* cubic yttrium borate (Pm-3m): GGA-PBEsol calculated smallest direct gap 3.682 eV
* Mg3ZnO4 (Cmmm): GGA-PBEsol calculated smallest direct gap 3.142 eV
* trigonal ordered Cd0.5Zn0.5S (P3m1), on the lattice of CdZnSe2: GGA-PBE calculated smallest direct gap 0.931 eV
* cubic LaAlO3 (Pm-3m): GW (G₀W₀@PBE) calculated smallest direct gap 4.995 eV [measured: LaAlO3 (rhombohedral perovskite, R-3c): band gap = 5.5 eV (single crystal, 300 K, VUV optical absorption)]
* ottemannite tin sesquisulfide, +0.75% shear strain between [010] and [001]: HSE calculated smallest direct gap 1.165 eV
* boron antimonide, isolated sheet, +3.6% biaxial strain in its plane: r²SCAN calculated smallest direct gap 0.550 eV
* monoclinic SbVBr8 (P2), -4.5% biaxial strain in the (010) plane, other dimensions held: DFT-LDA (remark: doubtful: the gap is so narrow that the bands may be crossed or inverted) calculated smallest direct gap 0.130 eV
* monoclinic ordered H2Mg0.5Zn0.5O2 (C2/m), +1.5% uniaxial strain along [010]: r2SCAN+D3(BJ) calculated smallest direct gap 3.944 eV
* monoclinic ordered In0.125Ga0.125Al0.75N (Pm), -2.4% uniaxial strain along [010]: HSE06@PBE calculated smallest direct gap 3.654 eV
* germanium monoselenide, isolated sheet, +3.2% biaxial strain in its plane: HSE06@PBE calculated smallest direct gap 1.564 eV
* tetragonal NaBiO2 (P4mm): GGA-PBE calculated smallest direct gap 1.556 eV
* tetragonal ordered Hg0.5Zn0.5S0.5Te0.5 (P-4m2): HSE calculated smallest direct gap 0.647 eV
* tetragonal Ba2SnTiO6 (P4/mmm), at 6 GPa: HSE calculated smallest direct gap 3.497 eV
* orthorhombic CdInAlO4 (Imma), +2.4% biaxial strain in the (001) plane: vdW-DF-cx calculated smallest direct gap 1.196 eV
* orthorhombic ScYAl2O6 (Imm2): GW (G₀W₀@PBE) calculated smallest direct gap 6.126 eV
* PtSSe, isolated sheet: GFN1-xTB (tight binding) calculated smallest direct gap 1.383 eV
* AlPS4 (P-42c): HSE06@PBE calculated smallest direct gap 3.912 eV
* rhombohedral Ga7P4As3 (R3), +0.5% biaxial strain in the (0001) plane: HSE06@PBE calculated smallest direct gap 2.010 eV
* monoclinic ordered Mg0.375Cd0.5Hg0.125S (Pm): HSE06@PBE calculated smallest direct gap 2.418 eV
* tetragonal ordered Sn0.0625Ge0.0625Si0.875 (P-42m): HSE calculated smallest direct gap 0.884 eV
* tetragonal InGa2N3 (I-4m2): GGA-PBEsol calculated smallest direct gap 0.660 eV
* AlSb (F-43m), +3% uniaxial strain along [001]: GW (G₀W₀@PBE) calculated smallest direct gap 2.161 eV [measured: unstrained AlSb (zincblende, F-43m): smallest direct gap = 2.22 eV (298 K, electroreflectance)]
* monoclinic NaCuI2O6 (Pc): GGA-PBEsol calculated smallest direct gap 1.191 eV
* wurtzite lithium chloride, at 1 GPa: HSE06@PBE calculated smallest direct gap 7.309 eV [measured: LiCl (rock salt, Fm-3m) at ambient pressure: band gap = 9.4 eV (mostly low-temperature values)]